- Ti₅HfCN₅ [P3m1]: SevenNet-0 (machine-learned potential) volume per atom 10.1 Å^3/atom
- HfTi2SnC4 [P3m1]: SevenNet-0 (machine-learned potential) E_f -0.01 eV atom⁻¹
- Nb3Te4 [P63/m]: HSE06 volume per atom 25.8 Å^3/atom [lab value: volume 25.69 Å³/atom (diffraction)]
- SrGa₂ [I4₁/amd]: vdW-DF2 E_f -0.48 eV atom⁻¹
- BeCd₃O₄ [I4̄2m]: r²SCAN+D3(BJ) E_f -1.57 eV atom⁻¹
- LaRh₂GaGe [I4mm]: r²SCAN+SOC density of states within about 0.2 eV of the Fermi energy 0.471 states/eV per atom
- CaO, -0.8% biaxial strain in the (111) plane: LDA (remark: without LO-TO splitting) highest Γ-point phonon frequency 301 cm^-1 [lab value: unstrained CaO (Fm-3m): highest zone-centre phonon 311 cm⁻¹]
- Pt7Cu [Fm-3m]: PBEsol E_f -0.07 eV atom⁻¹
- GaAl₂BP₄ [Amm2]: MS0 volume per atom 18.1 Å^3/atom
- TiTa₂Nb₃N₆ [P3m1]: LDA calculated band gap Eg 0.00 eV
- Ca2MgN6C6O6 [R-3]: r²SCAN+D3(BJ)-ATM E_f -1.33 eV atom⁻¹
- ordered Mg₀.₅Cd₀.₅Se [P1]: SCAN+rVV10 volume per atom 26.3 Å^3/atom
- TaZrVN3 [P-6]: PBEsol E_f -1.28 eV atom⁻¹
- B₂NSb [R3m]: PBEsol volume per atom 11.8 Å^3/atom
- In3AlSbAs3 [Cm]: PET-OMat-S (machine-learned potential) G_Hill 25.55 GPa, E_VRH 65.14 GPa, Poisson's ratio νH in the Hill approximation 0.275, Vickers hardness HV from an empirical formula 3.859 GPa, aggregate compressional wave velocity VP 4.039 km s⁻¹, isotropic aggregate VS 2.252 km s⁻¹
- Sr₃BrCl₅ [Amm2], on the lattice of Ba3BrCl5: DD-RSH-CAM calculated band gap Eg 7.66 eV